formula & symmetry & case & theory & remark & result & measured \\
\hline
quartz-type GeO$_{2}$(0001) surface & - & 9.5 Å thick film & PBE+D3 & - & electron affinity χ 4.79 eV & - \\
Mg$_{2}$Zn$_{5}$O$_{7}$ & R3m, no. 160 & - & HSE06+D3(BJ)-ATM & - & computed largest energy gap near the Fermi level 2.803 eV; computed highest occupied to lowest unoccupied eigenvalue gap 2.803 eV & - \\
ZnCdGeSiO$_{6}$ & R3, no. 146 & - & GGA-PBEsol & - & elastic-constant Debye temperature T$_{D}$ 476.8 K & - \\
LiGaSe2 & - & (11-20) film, about 8 Å thick (on the ordered crystal's own axes) & r²SCAN+D4 & - & E$_{vac}$ − E$_{VBM}$ 6.04 eV & - \\
ordered GaAs$_{0.5}$Sb$_{0.5}$(11$\bar{2}$0) surface & R3m, no. 160 & 8.3 Å thick film & GGA-PBEsol & - & mean nearest-neighbour (NN) spacing 2.511 angstrom; geometric slab thickness excluding atomic radii 7.189 angstrom; shortest interatomic distance d$_{min}$ 2.425 angstrom & - \\
TlBiSeTe(11$\bar{2}$0) surface & R3m, no. 160 & 6.6 Å thick film & PET-MAD-S 1.6 (machine-learned potential) & - & E$_{surf}$ 0.46 J m⁻² & - \\
ordered W$_{0.5}$Mo$_{0.5}$N & P6$_{3}$/mmc, no. 194 & neutral W monovacancy, 32-atom supercell & PW91 & - & density of states within about 0.4 eV of the Fermi energy 0.345 states/eV per atom & - \\
YScAl$_{2}$N$_{4}$ & Pmmm, no. 47 & - & r²SCAN+rVV10 & - & ΔE$_{f}$ -1.50 eV/atom & - \\
Al$_{3}$PAs$_{2}$ & P3m1, no. 156 & neutral antisite As on the P sublattice, 24-atom cell, μ$_{i}$ = μ$_{i}$(pure element) & PET-OMat-S+D3(BJ) (machine-learned potential) & - & defect formation energy 0.30 eV & - \\
Cd$_{4}$SO$_{3}$ & Pm$\bar{3}$m, no. 221 & - & MACE-MPA-0 (machine-learned potential) & doubtful: the cell and its end members may not have kept one structure & energy relative to the composition-weighted average of CdO and CdS in their Fm$\bar{3}$m forms 118.9 meV per atom & - \\
ordered WS$_{1.5}$Se$_{0.5}$ & P3m1, no. 156 & neutral antisite Se on the S sublattice (site 2 of 3), 24-atom supercell & HSE06@PBE & - & computed largest energy gap near the Fermi level 1.301 eV; computed highest occupied to lowest unoccupied eigenvalue gap 1.301 eV & - \\
PtNiCu$_{2}$ & Pmm2, no. 25 & - & EAM (force field) & without LO-TO splitting & highest Γ-point phonon frequency 280 cm-1 & - \\
MgCdGe$_{2}$As$_{4}$ & I$\bar{4}$, no. 82 & - & LDA & - & cell volume per atom 24.4 Å³ per atom & - \\
RbAgHfTe$_{3}$ & P2$_{1}$/m, no. 11 & - & GGA-PBE & doubtful: it includes the strain energy of another functional's geometry & ΔE$_{f}$ -0.76 eV/atom & - \\
sinoite (Si$_{2}$N$_{2}$O) & - & neutral Cu in an interstitial position, 30-atom supercell & GGA-PBEsol & - & computed largest energy gap near the Fermi level 1.809 eV; computed highest occupied to lowest unoccupied eigenvalue gap 0.000 eV & - \\
AgTaO$_{3}$ & R$\bar{3}$c, no. 167 & - & GGA-PBE & - & ΔE$_{f}$ -1.98 eV/atom & - \\
Sc$_{2}$TiSiO$_{7}$ & Cm, no. 8 & - & GGA-PBEsol & without LO-TO splitting & highest Γ-point phonon frequency 991 cm-1 & - \\
InGa2Bi3 & P3m1 & neutral Bi-on-Ga antisite (site 2 of 2), 24-atom cell & GGA-PBEsol & - & density of states within about 0.4 eV of the Fermi energy 0.218 states/eV per atom & - \\
FeSe & P4/nmm, no. 129 & freestanding sheet, 2-layer slab & rev-vdW-DF2 & doubtful & vacuum work function 4.56 eV & FeSe (P4/nmm): work function 5.05 eV (on the (001) face, by laser photoemission, on a cleaved crystal) \\
beta-Si$_{3}$N$_{4}$ & - & neutral Si monovacancy, 28-atom cell, Si-rich growth conditions & GGA-PBE & - & defect formation energy 11.30 eV & - \\
WPb$_{2}$ & P6$_{2}$22, no. 180 & - & GGA-PBEsol & - & a 5.449 angstrom; lattice parameter c 7.546 angstrom; mass per unit volume 15.36 g cm⁻³; mean nearest-neighbour (NN) spacing 2.955 angstrom; shortest interatomic distance d$_{min}$ 2.955 angstrom & - \\
Li2MnFeAs2O8 & Pmc21 & - & GGA-PBE & not the ground state & ΔE$_{f}$ -1.47 eV/atom & - \\
PdNiSi$_{4}$(11$\bar{2}$0) surface & R$\bar{3}$m, no. 166 & 7.9 Å thick film & GGA-PBE & - & vacuum work function 4.59 eV & - \\
ZnSiN$_{2}$ & R3m, no. 160 & neutral Si monovacancy, 28-atom supercell & GGA-PBEsol & - & maximum host-atom displacement Δr$_{max}$ 0.515 angstrom & - \\